Calculated properties

Task: estimate the RPBE//rev-vdW-DF2 result for the step in which adsorbed Al(CH₃)₃ and adsorbed IrF₆ react to give adsorbed Al(CH₃)₃F and adsorbed IrF₅ on Al/Ir-terminated IrAl(110) (remark: a bond is so stretched that an adsorbate may be little more than its pieces; the surface itself rearranges; the barrier may be far too high, as the path may not begin at the reactant's lowest pose; only an estimate, as no saddle converged).
Answer: activation barrier with respect to the separately adsorbed reactants 0.83 eV

Task: estimate the rev-vdW-DF2 result for the RuH₂(PF₃)₃* ⟶ RuH₂(PF₃)₂* + PF₃* dissociation on the mixed Ru/Si-terminated (110) facet of RuSi (CsCl type) (remark: this method puts whole depositions too far uphill).
Answer: Δ_rE for separately adsorbed species -0.47 eV

Q: What does RPBE//rev-vdW-DF2 give for the reaction Mo((CH3)3CN)2(N(CH3)2)* → Mo((CH3)3CN)2* + N(CH3)2* on Mo(110)?
A: The forward activation barrier from the adsorbed reactant is 0.41 eV.

Task: estimate the r2SCAN result for Ge₅La₂Ru₃ [Ibam] (unit cell chosen so that c < a < b).
Answer: a-axis length 10.031 angstrom, cell length b 12.555 angstrom and unit-cell parameter c 5.930 angstrom
In experiments on it, a = 10, b = 12.51, c = 5.92 Å (on the paper's own axes).